Crystal, Space group, System, Method, Remark, Result, lab value
AlS₂, P-3m1, -, rev-vdW-DF2, -, volume 17.6 Å³ per atom, -
Hg3As2S6, P-3, -, r2SCAN+rVV10, -, formation energy -0.13 eV per atom, -
Mo₃AuTe₃, P6₃/m, -, r2SCAN+rVV10, -, formation energy -0.11 eV per atom, -
GdAu3O6, P-3, -, HSE06 hybrid DFT, -, volume 13.7 Å³ per atom, -
KBaYS3, C2/m, -, r2SCAN meta-GGA, -, net magnetic moment 0.00 μB per atom, -
BeCu₃Te₄, I-42m, -, r2SCAN+rVV10, -, shear modulus 14 GPa; Young's modulus 39 GPa, -
Bi₄AgBa₃O₁₂, I4/mmm, -, r2SCAN meta-GGA, -, width of the clear window above the lowest plasmon 0.00 eV; width of the hyperbolic range of photon energy 0.00 eV; chroma C* 13; lightness L* 38; redness a* -5; yellowness b* -12, -
Mo₃FeCa₂O₁₂, C2/c, -, r2SCAN+U, -, calculated band gap 2.25 eV, -
Tl2SrF4, I4/mmm, -, rev-vdW-DF2, -, calculated band gap 3.47 eV, -
Al₆Au₂Pt, Immm, -, r2SCAN meta-GGA, -, formation energy -0.65 eV per atom, -
Ti₅Si₃C, P6₃/mcm, -, r2SCAN meta-GGA, -, net magnetic moment 0.00 μB per atom, -
CsSr2As, R-3m, start: r²SCAN, G₀W₀@r2SCAN, -, lifetime of electrons at 2 eV by G0W0 1.5 fs; inelastic mean free path of electrons at 2 eV by G0W0 0.5 nm; lifetime of holes at 2 eV by G0W0 3.9 fs; inelastic mean free path of holes at 2 eV by G0W0 0.8 nm; inelastic mean free path of electrons at 5 eV by G0W0 0.3 nm, -
AlAuHgMgO₄, P2/m, -, r2SCAN+rVV10, -, volume 11.8 Å³ per atom, -
Mg₈AgLu₂LiS₁₂, P2/m, -, r2SCAN meta-GGA, -, density 3.89 g/cm³; cohesive energy 4.27 eV/atom, -
Bi₅Se₈, F-43m, -, r2SCAN+rVV10, -, formation energy -0.30 eV per atom, -
CdHgMgCs₂Te₄, I222, -, an optimally tuned hybrid (PBE-based), -, tuned share of exact exchange at short range 34.7 %; spread of the Wannier function that it's tuned on 3.28 Å², -
Ta₃IrO₉, P6₃22, -, "HSE06, on the structure from r2SCANh", -, electronic permittivity in HSE06 5.57, -
InAgGeTe₄, I-4, -, r2SCAN meta-GGA, -, shear modulus 12 GPa; Young's modulus 32 GPa, -
La₃As₂Se, Immm, -, r2SCAN+rVV10, -, shear modulus 43 GPa; Young's modulus 109 GPa, -
Mo₇Sm₇O₃₀, R-3, temperature: 300, r2SCAN+U, -, share of the heat-carrying phonons' scattering that is by four-phonon collisions at 300 K by the Boltzmann equation in r2SCAN+U 9.2 %; free path beyond which half of the heat is carried at 300 K by the Boltzmann equation in r2SCAN+U 18.6 nm, -
TiW7, Im-3m, -, "the Boltzmann equation for a metal (on r2SCAN's electron-phonon coupling, with PBEsol's spin-orbit correction)", -, "mean free path of electrons at 300 K in r2SCAN, with any correction for spin-orbit coupling 23.5 nm; phonon-limited resistivity at 300 K in r2SCAN, with any correction for spin-orbit coupling 6.74 μΩ cm; resistivity at 300 K of a square wire 8 nm wide in r2SCAN, with any correction for spin-orbit coupling 27.2 μΩ cm; Drude lifetime of the electrons at 300 K 26.2 fs; ratio of the highest to the lowest resistivity by direction in r2SCAN, with any correction for spin-orbit coupling 1.00; phonon-limited resistivity at 300 K along the best direction in r2SCAN, with any correction for spin-orbit coupling 6.74 μΩ cm", -
SiO₂, Ia-3, -, r2SCAN meta-GGA, -, "highest vibration at Γ, without the longitudinal shift 1267 cm⁻¹; share of the strongest infrared line between 770 and 1250 cm⁻¹ in the strength of all 50 %; strength of the strongest infrared line between 770 and 1250 cm⁻¹ 1222 km/mol per formula unit; strength per volume of all the infrared lines between 770 and 1250 cm⁻¹ 46.42 km/mol per Å³; strongest infrared line between 770 and 1250 cm⁻¹ 1035 cm⁻¹", "SiO2 (rutile (stishovite), P42/mnm): highest zone-centre phonon 967 cm⁻¹ (Raman scattering)"
beta-Mg₃As₂, -, -, "HSE06 with spin-orbit coupling where it matters, at 300 K", -, density-of-states mass of the holes in HSE06 0.52 mₑ, -
Th3SnO8, Pca21, -, HSE06 hybrid DFT, -, calculated band gap 4.10 eV, -
Ni2Cr2Ge2O9, P-3c1, "temperature: 300, mass of: Cr, mass: 27.0", "Boltzmann equation in r2SCAN+U, with Cr's mass set to 27", without scattering by spins, "lattice thermal conductivity along b at 300 K by the Boltzmann equation in r2SCAN+U, with one element's mass changed 18.93 W/(m K); lattice thermal conductivity along c at 300 K by the Boltzmann equation in r2SCAN+U, with one element's mass changed 21.37 W/(m K)", -
LiSiBS₄, I-4, -, HSE06 hybrid DFT, -, calculated least direct gap 4.06 eV, -
AlV₃Zr₂, P6₃/mmc, -, r2SCAN meta-GGA, -, net magnetic moment 0.15 μB per atom, -
FeZnCdPrO₆, P2₁, -, r2SCAN meta-GGA, 4f moments left out, net magnetic moment 0.00 μB per atom, -
NaSbTe₂ (10-14), R-3m, -, r2SCAN+rVV10, -, surface energy 0.32 J/m², -
B2 ScRu, Pm-3m, -, r2SCAN meta-GGA, -, root-mean-square Fermi velocity 7.01 10⁵ m/s, -
In6Se3S4, R3, -, r2SCAN meta-GGA, -, bulk modulus 56 GPa, -
As₂Se₂O₇, Imm2, -, the Bethe-Salpeter equation (on r2SCAN's bands), -, binding energy of the lowest singlet exciton by the Bethe-Salpeter equation 1.144 eV; height of the first bright exciton above the lowest singlet 0.000 meV; separation of the lowest singlet from the first that isn't dark 0.000 meV; total oscillator strength of the first bright exciton 2.75 per nm³; best-polarised oscillator strength of the first bright exciton 8.2 per nm³; height of the lowest singlet exciton above the lowest triplet 784.2 meV, -